Calculated properties

Within r²SCAN, Ba2CuInO3S (P4/nmm) (+3% shear strain between [110] and [001]) is found to have an onset of strong absorption (10 per μm) of 2.940 eV, a reflectance at 589 nm of 17.54 %, a refractive index at 589 nm of 2.430, an extinction coefficient at 589 nm of 0.148, a refractive index at 193 nm of 2.557 and an extinction coefficient at 193 nm of 1.025.
Within GGA-PBEsol, Rb2PuCl6 (rubidium plutonium chloride) (P-3m1) is found to have an elastic constant C44 of 1.61 GPa, a largest spin moment on one atom of 3.948 μB, a Poisson's ratio (Hill average) of 0.353, a longitudinal speed of sound in a polycrystal of 2.242 km/s, a transverse speed of sound in a polycrystal of 1.068 km/s and an elastic Debye temperature of 115.6 K.
ordered Cs0.5K0.5GeSb (P3m1) (on the lattice of CsKGe2As2) was studied in GGA-PBEsol, where its calculated smallest direct gap equals 0.732 eV.
KInBa2Br6 (R3) was studied in HSE, where its volume equals 43 Å³/atom.
Cs2NaVI6 (P-3m1) was studied in r²SCAN, where its largest spin moment on one atom equals 2.048 μB.
Within PBEsol+DMFT, MnFe6 intermetallic (C2/m) (+3% uniaxial strain along [010], other dimensions held) (remark: not the ground state) is found to have a largest lasting moment of a d shell in the paramagnet of 0.759 μB, a largest instantaneous moment of a d shell of 2.192 μB and a mass enhancement of the quasiparticles of 2.025.
Within GGA-PBEsol, LaRuPbSi (lanthanum ruthenium lead silicide) (P21/m) (-1% uniaxial strain along [010]) is found to have a volume of 22 Å³/atom.
Within PET-OMat-S (machine-learned potential), NbV4Au5 intermetallic (P4/mmm) is found to have a lowest optical phonon at the zone centre (negative if imaginary) of 40.70 cm⁻¹.
As measured, unstrained AgC2N3 (Pnma) has a volume of 14.53 Å³/atom (diffraction). Within r²SCAN, AgC2N3 (Cmcm) (+2% uniaxial strain along [001]) is found to have a volume of 14 Å³/atom.
In the lab, GaS (P63/mmc) at ambient pressure shows a smallest direct gap of 2.92 eV (modulated reflectance at room temperature). Within HSE06+D3, 2H-GaS (at 4 GPa) is found to have a calculated smallest direct gap of 2.754 eV.
Within vdW-DF, Mg2PdO3 (magnesium palladium oxide) (Immm) is found to have a volume of 11 Å³/atom.
Within HSE, thortveitite-type In2Si2O7 (+1.6% uniaxial strain along [001], other dimensions held) is found to have a calculated band gap of 4.6 eV.
Within r²SCAN, TaTiW2 intermetallic (Fm-3m) is found to have a volume of 16 Å³/atom.
A sheet of CdSn5O6 (+0.8% biaxial strain in its plane) was studied in SevenNet-0 (machine-learned potential), where its energy relative to the unstrained cell equals 0.906 meV/atom and its mean in-plane stress, positive in tension equals 0.461 N/m.
ordered VSi0.5Ge0.5 (Pmc21) was studied in r²SCAN, where its net magnetic moment equals 0.5 μB/atom.
K2GeI4 (I4/mmm) was studied in GGA-PBEsol, where its shear modulus (Hill average) equals 6.51 GPa, its Young's modulus (Hill average) equals 17.12 GPa, its elastic constant C11 equals 38.44 GPa, its elastic constant C12 equals 3.43 GPa and its elastic constant C13 equals 6.64 GPa.
AgCuZnGeTe4 (I-4) (+1% biaxial strain in the (001) plane) was studied in SOGGA, where its density of states within about 0.2 eV of the Fermi level equals 0.110 states/eV per atom, its energy relative to the unstrained cell equals 0.867 meV/atom and its mean in-plane stress, positive in tension equals 0.509 GPa.
A15 Ti3Ir (Pm-3n) was studied in GGA-PBEsol, where its density of states within about 0.2 eV of the Fermi level equals 1.344 states/eV per atom.
Within HSE, Ag2MnSeO6 (R3) is found to have a net magnetic moment of 0.3 μB/atom.
CaZnCdSO6 (R3) was studied in HSE06+BSE, where its reflectance at 589 nm equals 11.36 % and its refractive index at 589 nm equals 2.017.
Within r²SCAN, CoAgInBi (Pmn21) (-2.25% uniaxial strain along [100], other dimensions held) is found to have a calculated band gap of 0.0 eV.
RhCo3Ag3Cu intermetallic (P-4m2) was studied in TM, where its net magnetic moment equals 0.8 μB/atom.
Within M06-SX, Ba4AsTe2I (I4/mmm) is found to have a mean electron effective mass of 0.33 m_e.
C10H6Br2AgI4N2 (P-1) was studied in HSE06+D3(BJ) (remark: doubtful: it includes the strain energy of another functional's geometry), where its formation energy equals 0.0 eV/atom.
Within r²SCAN, GaB4AsSb4 (Cm) (-3.6% biaxial strain in the (001) plane) is found to have a volume of 18 Å³/atom.
Within r²SCAN, NaLiInSbS4 (P2/m) is found to have a hole mass (harmonic mean over directions) of 0.609 m_e.
YAu4In intermetallic (Cmmm) was studied in PET-OMat-S (machine-learned potential) (remark: without LO-TO splitting), where its highest zone-center phonon frequency equals 210 cm-1.
Pb2CdSnTe4 (lead cadmium tin telluride) (Imma) (Imma order with 62% unlike pairs) was studied in r²SCAN, where its volume equals 32 Å³/atom.
ordered As2Te1.5S1.5 (Cm) (+2.4% biaxial strain in the (001) plane) was studied in HSE06+D3, where its lattice constant a equals 14.21 Å, its lattice constant b equals 3.860 Å, its lattice constant c equals 9.606 Å, its density equals 4.936 g/cm³, its mean distance to the nearest neighbour equals 2.448 Å and its shortest distance from Te to its first shell of neighbours equals 2.663 Å.
C9H5N (P-1) (-0.75% biaxial strain in the (001) plane) was studied in AK13, where its mean electron effective mass equals 4.66 m_e.
Nb3WMo4 intermetallic (P4/mmm) was studied in rMS-RPBEl, where its calculated band gap equals 0.0 eV.
Within PBEsol+DMFT, VAu2 (Cmcm) is found to have a largest lasting moment of a d shell in the paramagnet of 2.377 μB and a largest instantaneous moment of a d shell of 2.825 μB.